DFT results

FeMoPBi in Pm / revPBE (remark: doubtful: it includes the strain energy of another functional's geometry) / enthalpy of formation: 0.07 eV atom⁻¹
Zr4NbN5 in R-3m / MACE-MPA-0 (machine-learned potential) / enthalpy of formation: -1.59 eV atom⁻¹
Ag3In2Sn in P4/mmm / PBEsol / enthalpy of formation: 0.02 eV atom⁻¹
Sn2SSe3 in P-6m2 / LAK (remark: doubtful: it includes the strain energy of another functional's geometry) / enthalpy of formation: 0.03 eV atom⁻¹
SrCaTi2O6 in I4mm / MACE-MPA-0 (machine-learned potential) / enthalpy of formation: -3.27 eV atom⁻¹
LiLaRu2O6 in P4/mmm / PBEsol / enthalpy of formation: -1.75 eV atom⁻¹
InGa4AlN6 in R3 / PBEsol / enthalpy of formation: -0.61 eV atom⁻¹
Cd2ZnI6 in P-3m1 / LDA / enthalpy of formation: -0.86 eV atom⁻¹
GeSb2Se4 in I-4m2 / AM05 / enthalpy of formation: -0.18 eV atom⁻¹
lithium chloride (LiCl) in Pm-3m / PBE / enthalpy of formation: -1.56 eV atom⁻¹ [observed: LiCl (cubic, Fm-3m): formation enthalpy -408 kJ/mol]
CsRbSnI6 in F-43m / PBEsol+D3(BJ) / enthalpy of formation: -1.33 eV atom⁻¹
Er2PrMn12 in Immm / PBE / enthalpy of formation: 0.08 eV atom⁻¹
nickel monoboride (NiB) in Pnma / PBEsol / enthalpy of formation: -0.30 eV atom⁻¹ [observed: NiB (Cmcm): formation enthalpy -46 kJ/mol, or -0.2384 eV/atom (quoted from thermochemical reference data)]
rock-salt TaC in Fm-3m / rSCAN / enthalpy of formation: -0.76 eV atom⁻¹ [observed: formation enthalpy -0.746 eV/atom]
Ti4S5Se3 in P3m1, P3m1 order with 15% unlike pairs / PBE+D3(BJ) / enthalpy of formation: -1.17 eV atom⁻¹
CSi3O8 in C2/m / r2SCAN+D3(BJ) / enthalpy of formation: -1.96 eV atom⁻¹
CuScSSe in Pmm2 / rSCAN (remark: doubtful: it includes the strain energy of another functional's geometry) / enthalpy of formation: -1.26 eV atom⁻¹
cadmium aluminum selenide (CdAl2Se4) in Fd-3m / WC (remark: doubtful: it includes the strain energy of another functional's geometry) / enthalpy of formation: -0.83 eV atom⁻¹
Pb2STe in C2/m, C2/m order / PBEsol / enthalpy of formation: -0.43 eV atom⁻¹
LiAuF2 in P4/mmm / PBE / enthalpy of formation: -1.35 eV atom⁻¹
H4ScNF4 in I4/mcm / PET-MAD-S 1.6+D3(BJ) (machine-learned potential) / enthalpy of formation: -2.25 eV atom⁻¹ [observed: H4ScNF4 (phase not stated): formation enthalpy -2163 kJ/mol (298 K)]
CaGa5 in F-43m / r²SCAN (remark: doubtful: it includes the strain energy of another functional's geometry) / enthalpy of formation: -0.14 eV atom⁻¹
Ba2SrTi3O9 in P4mm / PW91 / enthalpy of formation: -3.32 eV atom⁻¹
GaTaS2Se2 in Pm / PBE+D3(BJ) / enthalpy of formation: -0.69 eV atom⁻¹
TaNbP2 in P3m1 / PBE / enthalpy of formation: -0.16 eV atom⁻¹
rhombohedral Ba2BiTaO6 / PBEsol / enthalpy of formation: -2.66 eV atom⁻¹
Ba2ZnAsBi in Ima2 / RPBE+D3 (remark: doubtful: it includes the strain energy of another functional's geometry) / enthalpy of formation: -0.81 eV atom⁻¹
PtCuAl3 in P-3m1 / SevenNet-l3i5 (machine-learned potential) / enthalpy of formation: -0.64 eV atom⁻¹
L12 PdFe3 in Pm-3m / PBE / enthalpy of formation: 0.07 eV atom⁻¹
ScCuSi in P-62m / PBE / enthalpy of formation: -0.67 eV atom⁻¹
AuInS2 in P3m1 / PET-MAD-S 1.6 (machine-learned potential) / enthalpy of formation: -0.35 eV atom⁻¹
Co2Ni2Al3 in R-3m / r²SCAN (remark: doubtful: it includes the strain energy of another functional's geometry) / enthalpy of formation: -0.09 eV atom⁻¹